With PBEsol, we obtain for a sheet of FeS a density of states within about 0.2 eV of the Fermi level of 0.517 states/eV per atom.
Calculations on a 2D slab of ScSbS3 with WC yield a theoretical band gap of 1.34 eV.
With MACE-MPA-0 (machine-learned potential), we obtain for Mn2FeCo (P4/mmm, #123) (uniaxially strained by -2% along [001]) a volume of 11.6 Å³/atom.
Calculations on ZrSi2N4 (Pm) with GFN1-xTB (tight binding) yield a theoretical band gap of 1.32 eV.
Calculations on GaVS4 (Cmcm) with HSE06 yield a theoretical smallest direct gap of 1.421 eV.
Calculations on GeSi7 (Pmm2, #25) (+3% shear deformation between [100] and [010]) with GFN1-xTB (tight binding) (remark: doubtful: the gap is so narrow that the bands may be inverted) yield a mean electron mass of 0.35 m_e.
With PBEsol, we obtain for HfZr3O8 (I-42m) a mean electron mass of 0.79 m_e.
With PBEsol, we obtain for RbVCl3 (P63/mmc, #194) (ε_biax = +2.25% in the (0001) plane) a net moment of 0.60 μB/atom.
With optB86b-vdW, we obtain for Mo3Ti4N7 (C2/m, #12) a density of states within about 0.4 eV of the Fermi level of 0.388 states/eV per atom.
In the lab, WSe2 (P63/mmc) shows a density of 9.32 g/cm³ and a = 3.282, c = 12.96 Å (2H hexagonal, quoted from earlier work). With r2SCAN+rVV10, we obtain for 2H-WSe2 a density of 9.153 g/cm³, a mean distance to the nearest neighbour of 2.530 Å, a lattice constant a of 3.300 Å, a lattice constant c of 13.15 Å and a mean distance from the Se site to its 3 nearest neighbours of 2.530 Å.
Calculations on PtPdSi2 (P21/m) with PBEsol (remark: doubtful: it includes the strain energy of another functional's geometry) yield an energy of formation of -0.68 eV/atom.
When Si3N4 (c (cubic), Fd-3m) is measured, the band gap is 4.8 eV. With HSE06@PBE, we obtain for willemite-II Si3N4 a theoretical smallest direct gap of 5.726 eV.
With PBE, we obtain for Fe2PBi (P-6m2, #187) (remark: doubtful) a net moment of 0.54 μB/atom.
Measurements on unstrained MnNi3 (Pm-3m) find an ordered moment of 3.2 μB (for Mn, ordered alloy). Calculations on L12 MnNi3 (ε_biax = +0.5% in the (111) plane) with PBEsol yield a density of states at the Fermi level of 1.058 states/eV per atom, a mean Fermi velocity of 2.341 10⁵ m/s, a spin polarisation near the Fermi level of 3.87 %, a largest spin moment on one atom of 3.078 μB, an energy relative to the unstrained cell of 0.688 meV/atom and a mean in-plane stress, positive in tension of 2.201 GPa.
With LDA, we obtain for Pb2Sn2TeSSe2 (P4/mmm) an energy of formation of -0.40 eV/atom.
Calculations on Sr2ZrTiO6 (P4/mmm, #123) with rigid-ion Morse (force field) yield a bulk modulus of 174 GPa.
Experimentally, Cu2ZnSnSe4 (I-4) has a density of 5.689 g/cm³ (tetragonal) and a = 5.693, c = 11.33 Å (tetragonal). Calculations on kesterite-type Cu2ZnSnSe4 with PBEsol yield a density of 5.727 g/cm³, a mean distance to the nearest neighbour of 2.422 Å, a lattice constant a of 5.665 Å, a lattice constant c of 11.33 Å and a mean distance from the Se site to its 4 nearest neighbours of 2.456 Å.
With PBEsol, we obtain for CoIrNiAl (Pmmm, #47) (remark: without LO-TO splitting) a top optical phonon of 343 cm-1.
Calculations on BiRu2AsO6 (R3) with PBEsol yield a lowest optical phonon at the zone centre (negative if imaginary) of 86.96 cm⁻¹.
With MACE-MPA-0 (machine-learned potential), we obtain for Hf2ZrTiO8 (Pmm2, #25) a volume of 11.2 Å³/atom.
With PET-OMAD-S+D3(BJ) (machine-learned potential), we obtain for rhombohedral BiAlO3 (R3c, #161) (ε_biax = -2.25% in the (0001) plane) an energy relative to the unstrained cell of 15.13 meV/atom and a mean in-plane stress, positive in tension of -10.31 GPa.
With LDA, we obtain for W3MoSe4Te4 (Pm, #6) (uniaxially strained by +1.2% along [100]) a mean electron mass of 0.52 m_e.
Calculations on Sr2TiHfO6 (I4/m, #87) with SevenNet-0+D3(BJ) (machine-learned potential) yield a lowest optical phonon at the zone centre (negative if imaginary) of -39.23 cm⁻¹.
Calculations on SbTaCl8 (Cmmm, #65) (at 2 gigapascals) with PBE+D3(BJ) yield a volume of 24.6 Å³/atom.
With PET-OMat-S (machine-learned potential), we obtain for FePtPdNi (P2/m, #10) a lowest optical phonon at the zone centre (negative if imaginary) of 48.90 cm⁻¹.
With PBEsol, we obtain for Ba3Al2TiO8 (Cm) (-1% biaxial strain in the (001) plane) a lattice constant a of 14.13 Å, a lattice constant b of 3.787 Å, a lattice constant c of 7.943 Å, a density of 5.248 g/cm³, a mean distance to the nearest neighbour of 1.974 Å and a shortest distance from O to its first shell of neighbours of 1.760 Å.
Calculations on TaMoRhCo (Pmmm) (at 7.5 GPa) with PBE yield a density of states within about 0.2 eV of the Fermi level of 0.858 states/eV per atom and a mean Fermi velocity of 4.845 10⁵ m/s.
With PBE+U, we obtain for Sr3IrCr2O9 (C2/c, #15) a theoretical gap between filled and empty bands at the mesh's k-points, which can be wider than the band gap (0 if under 0.1 eV) of 0.44 eV.
With HSE06@PBE, we obtain for SnGeSeTe (R3m, #160) a theoretical smallest direct gap of 0.647 eV.
Calculations on Ge3Si3N8 (R3, #146) (ε_biax = -3% in the (0001) plane) with PBEsol yield a volume of 10.0 Å³/atom.
Calculations on ZrWAlC (P3m1, #156) (ordered P3m1 structure with 33% unlike-atom pairs) with SevenNet-l3i5 (machine-learned potential) yield an energy of formation of -0.33 eV/atom.
Calculations on VFeBC (Pnma, #62) with PBE yield a lattice constant a of 5.990 Å, a lattice constant b of 2.755 Å and a lattice constant c of 8.093 Å.